First-principles data

Task: estimate the PBEsol result for LaZn2In2 [#139] (compare: elements).
Answer: GGA-PBEsol atomic volume 21.86 Å³/atom and formation energy calculated with the PBEsol functional -0.435 eV atom⁻¹

Task: estimate the PBEsol result for ZrV2H3 [R-3m] (compare: mixture).
Answer: GGA-PBEsol atomic volume 9.39 Å³/atom and formation energy calculated with the PBEsol functional -0.375 eV atom⁻¹

Task: estimate the PBEsol result for Y6B7F6 [#38] (compare: mixture).
Answer: GGA-PBEsol atomic volume 13.13 Å³/atom and formation energy calculated with the PBEsol functional -2.017 eV atom⁻¹

When TiS (P63/mmc) is measured, the volume is 15.18 Å³/atom (diffraction) and the formation enthalpy is -65 kcal/mol (298 K).
Q: What does PBEsol give for NiAs-type titanium(II) sulfide (compare: structure)?
A: The GGA-PBEsol atomic volume is 14.26 Å³/atom and the formation energy calculated with the PBEsol functional is -1.590 eV atom⁻¹.

Q: What does PBEsol give for TaNbB4 [#47] (compare: mixture)?
A: The GGA-PBEsol atomic volume is 9.06 Å³/atom and the formation energy calculated with the PBEsol functional is -0.755 eV atom⁻¹.

Measurements on InBi (P4/nmm) find a volume of 29.88 Å³/atom (diffraction).
Task: estimate the PBEsol result for InBi (indium monobismuthide) [#129] (compare: structure).
Answer: GGA-PBEsol atomic volume 29.25 Å³/atom and formation energy calculated with the PBEsol functional -0.013 eV atom⁻¹

Task: estimate the PBEsol result for Co2(CN2)3 [R-3c] (compare: elements).
Answer: GGA-PBEsol atomic volume 9.48 Å³/atom and formation energy calculated with the PBEsol functional 0.183 eV atom⁻¹

Q: What does PBEsol give for Dy3BiGe3S12 [R3c] (compare: mixture) (remark: 4f levels left out)?
A: The GGA-PBEsol atomic volume is 21.10 Å³/atom and the formation energy calculated with the PBEsol functional is -1.044 eV atom⁻¹.

Experiment gives TiGe2 (Fddd) a volume of 15.97 Å³/atom (diffraction).
Task: estimate the PBEsol result for C49 titanium digermanide (compare: mixture).
Answer: GGA-PBEsol atomic volume 15.69 Å³/atom and formation energy calculated with the PBEsol functional -0.504 eV atom⁻¹

Task: estimate the PBEsol result for CaRh2P2 [I4/mmm] (compare: structure).
Answer: GGA-PBEsol atomic volume 15.28 Å³/atom and formation energy calculated with the PBEsol functional -1.046 eV atom⁻¹

Task: estimate the PBEsol result for CuBe2BS4 [I-4] (compare: mixture).
Answer: GGA-PBEsol atomic volume 14.02 Å³/atom and formation energy calculated with the PBEsol functional -0.724 eV atom⁻¹

Q: What does PBEsol give for Cu3Ge (tricopper germanide) [#65] (compare: elements)?
A: The GGA-PBEsol atomic volume is 12.92 Å³/atom and the formation energy calculated with the PBEsol functional is 0.064 eV atom⁻¹.

Q: What does PBEsol give for LuMg2Ga2 [#139] (compare: mixture)?
A: The GGA-PBEsol atomic volume is 20.25 Å³/atom and the formation energy calculated with the PBEsol functional is -0.307 eV atom⁻¹.

Q: What does PBEsol give for Ag2PbBr4 [#139] (compare: mixture)?
A: The GGA-PBEsol atomic volume is 27.68 Å³/atom and the formation energy calculated with the PBEsol functional is -0.490 eV atom⁻¹.

Task: estimate the PBEsol result for TbMgNiH4 [#198] (compare: mixture) (remark: 4f levels left out).
Answer: GGA-PBEsol atomic volume 10.22 Å³/atom and formation energy calculated with the PBEsol functional -0.425 eV atom⁻¹

Q: What does PBEsol give for Rh4As [Cmmm] (compare: mixture)?
A: The GGA-PBEsol atomic volume is 14.63 Å³/atom, the formation energy calculated with the PBEsol functional is -0.084 eV atom⁻¹ and the highest PBEsol on-site magnetic moment is 0.00 μB.